MnP-type NiGe, (010) face, film thickness 5.2 Å | DFT (LDA) (remark: doubtful: it includes the strain energy of another functional's geometry) | specific surface energy: 1.74 J/m2
hcp Sc | PET-OMat-S (machine-learned potential) | V/N: 24.7 Å³/atom; vs observed: volume = 25.00 Å³/atom (diffraction)
ordered Al₀.₅In₀.₂₅Ga₀.₂₅Te₀.₇₅Se₀.₂₅ (Immm, no. 71), (010) face, film thickness 14.6 Å | DFT (r2SCAN) | mean nearest-neighbour (NN) spacing: 2.830 angstrom | film thickness (nucleus to nucleus): 12.11 angstrom | shortest interatomic distance: 2.626 angstrom
CoFeLi₂P₂ (P4̄m2, no. 115), point defect Na_Li, substituted fraction x = 1/8 | DFT (PBE) | unit-cell edge length a: 3.690 angstrom | cell parameter along the c axis: 5.970 angstrom | average of the 9 shortest interatomic distances from the doping site: 2.821 angstrom | relative change in volume per atom: 3.263 %
NbHf₂N₃ (Immm, no. 71), (001) face, film thickness 14.2 Å | DFT (PBEsol) | E_vac − E_F: 3.64 eV
VSnS3Se (P21/m), sheet, 2 layers | PBE+D3(BJ) | mean nearest-neighbour (NN) spacing: 2.420 angstrom | z_max − z_min of the atomic positions: 8.757 angstrom | average spacing between neighboring layers: 5.556 angstrom
ordered In₀.₈Al₀.₂P₀.₆As₀.₄ (R3m, no. 160) | PET-OMAD-S+D3(BJ) (machine-learned potential) | E_f: -0.19 eV atom⁻¹
Ge₄H, 2D sheet, outermost H replaced by Cl | DFT (LDA) | calculated energy gap: 0.00 eV
WTaS₂Se₂ (P3m1, no. 156), neutral point defect Ta_W, 24 atoms per supercell | DFT (PBE) | DOS near E_F (about ±0.4 eV): 0.468 states/eV per atom
MoNbW₂Ti₄Si₈ (Amm2, no. 38) | DFT (PBE) | V/N: 15.0 Å³/atom
LaYAl6 (P-6m2), (11-20) surface, 16.1 Å film | DFT (PBEsol) | specific surface energy: 1.30 J/m2
GeSi₅ (P2₁/m, no. 11) | DFT (PBEsol) | hole conductivity effective mass (directional harmonic mean): 0.200 mₑ
SnSi4C5 (R3m), neutral Sn vacancy, 40-atom cell, from the pure elements | MACE-MPA-0 (machine-learned potential) | energy of formation: 2.75 eV
h-MgO, (0001) face, film thickness 8.5 Å | DFT (PBE) | mean nearest-neighbour (NN) spacing: 2.034 angstrom | film thickness (nucleus to nucleus): 6.417 angstrom | shortest interatomic distance: 2.034 angstrom
Si₃As₃N (P6₃/m, no. 176), (0001) face, film thickness 9.6 Å | DFT (PBEsol) | calculated energy gap: 1.20 eV
GeSi3C3Sn (P3m1) | DFT (PBE) (remark: without LO-TO splitting) | maximum zone-center phonon frequency (no LO-TO splitting): 782 cm⁻¹